crystal; space group; system; theory; remark; result; measured
NaGeNO; Pca2₁, No. 29; sheared by +3% between the [001] and [010] axes; GGA-PBE; doubtful; orientationally averaged effective hole mass (harmonic average) 3.073 m_0; -
NbRe3S4Se4; P3m1; -; PBE+D3(BJ); -; cell volume per atom 18.1 Å³ per atom; -
Ba2CaWO6; Fm-3m; +1.6% biaxial strain in the (001) plane; PET-MAD-S 1.6 (machine-learned potential); -; cell volume per atom 15.2 Å³ per atom; unstrained Ba2CaWO6 (I4/m): volume = 14.76 Å³/atom (diffraction)
BTO; Amm2, No. 38; under uniaxial strain of +3% in the [100] direction; GGA-PBE; -; "longest Ti bond length in the first coordination shell 2.196 Å; average transverse strain -1.224 %"; -
Cu₂GaAlO₄; P-3m1, No. 164; +1% (0001) biaxial strain; GGA-PBE; -; perpendicular strain ε_⊥ along the (0001) normal -0.369 %; -
germanium monosulfide; Fm-3m, No. 225; lattice fixed to that of GeSe; HSE; -; calculated lowest direct band-gap energy E_dir 0.482 eV; unstrained GeS (Pnma): smallest direct gap = 1.6 eV (single crystal, room-temperature absorption)
BaSb₂Cr₂O₈; R-3, No. 148; -; PBE+U; -; cell volume per atom 14.7 Å³ per atom; -
ordered Ga₀.₅Al₀.₅Sb; R3m, No. 160; -; GGA-PBE; -; bulk modulus B_0 47 GPa; -
Cd₂Ti₂P₃Cl₃; C2/m, No. 12; -; PBE+D3(BJ); -; electron effective mass m* 0.97 m_0; -
NbWSe₃Te; P3m1, No. 156; under uniaxial strain of +1% in the [1-100] direction; r²SCAN+D3(BJ); -; "lattice parameter a 3.462 Å; c-axis length 13.11 Å; theoretical density 7.875 g/cm3; nearest-neighbor distance averaged over all atoms 2.597 Å; minimum distance from W to its nearest neighbors 2.545 Å; longest W bond length in the first coordination shell 2.724 Å"; -
V₃CdN; Pm-3m, No. 221; -; r²SCAN; -; magnetization M 0.77 μB/atom; -
Co₂Ir₂NiCu₃; P1, No. 1; +1.6% (001) biaxial strain; LAK; -; magnetization M 0.77 μB/atom; -
Sr₃Cd; Fm-3m, No. 225; -; GGA-PBE; -; "theoretical density 3.728 g/cm3; nearest-neighbor distance averaged over all atoms 3.787 Å; lattice parameter a 8.745 Å; average Cd-site bond length (8 nearest neighbors) 3.787 Å"; -
trigonal selenium; P3₂21, No. 154; -; PET-OMat-S (machine-learned potential); -; "elastic stiffness constant C44 10.84 GPa; Poisson's ratio (Voigt–Reuss–Hill average) 0.194; isotropic aggregate V_P 1.934 km s⁻¹; transverse elastic wave velocity in the polycrystal 1.192 km s⁻¹; elastic-constant Debye temperature T_D 126.2 K"; "C44 = 14.9 GPa (hexagonal, single crystal, 300 K), Poisson's ratio = 0.27 (from measured elastic constants, ultrasonic), longitudinal speed of sound = 3350 m/s (293 K), Debye temperature = 152.5 K (trigonal, single crystal, calorimetric); Se (amorphous): transverse speed of sound = 0.96 km/s (290 K)"
Sc₂ZrAs₂Se₂; Pmmm, No. 47; +4.5% (010) biaxial strain; GGA-PBEsol; -; "longest Se bond length in the first coordination shell 2.803 Å; perpendicular strain ε_⊥ along the (010) normal -1.093 %"; -
GeSiO4; C2; -3% biaxial strain in the (001) plane, other dimensions held; GGA-PBEsol; -; "nearest-neighbor distance averaged over all atoms 1.648 Å; minimum distance from Si to its nearest neighbors 1.608 Å; longest Si bond length in the first coordination shell 1.634 Å"; -